Simulation summary

ordered Sn0.5Si0.125Ge0.375 (R3m, rhombohedral) by MS1 -> volume per atom 28.5 Å3/atom
C6H2B2Cl2Se4 (P-1), at 2 GPa by rVV10 -> volume per atom 16.6 Å3/atom
Sr2IrPt3In4 (P-4m2, tetragonal) by r²SCAN+D3(BJ)+SOC -> volume per atom 22.6 Å3/atom
Ca2BiScS5 (Cmc2_1, orthorhombic), at 6 GPa by PBEsol -> volume per atom 20.6 Å3/atom
KScS2 (P6_3/mmc, hexagonal) by HSE06 -> volume per atom 23.0 Å3/atom [experimental value: KScS2 (R-3m): volume = 22.76 Å³/atom (292 K, diffraction)]
HfRh4In2Si (P4/mmm, tetragonal), (001) biaxial strain, ε = +2% by HSEsol -> volume per atom 15.4 Å3/atom
CaPbY4O8 (F-43m) by MS1 -> volume per atom 16.5 Å3/atom
LiLaS2 (R-3m) by sX-LDA -> volume per atom 22.0 Å3/atom
Mg2SiO4 (P-3m1), -2.4% biaxial strain in the (0001) plane by HSE06 -> volume per atom 10.0 Å3/atom [experimental value: unstrained Mg2SiO4 (Pnma): volume = 10.37 Å³/atom (295 K, diffraction)]
AgInSn (P4mm, tetragonal), at 4 GPa by SevenNet-l3i5 (machine-learned potential) -> volume per atom 22.4 Å3/atom
Sn3Pb3C4Ge2 (Pmm2, orthorhombic), uniaxial [100] strain of -2% by r2SCAN -> volume per atom 21.0 Å3/atom
AuAgBr5 (C2/m, monoclinic), (100) biaxial strain, ε = +1.6% by r²SCAN+D3(BJ) -> volume per atom 32.4 Å3/atom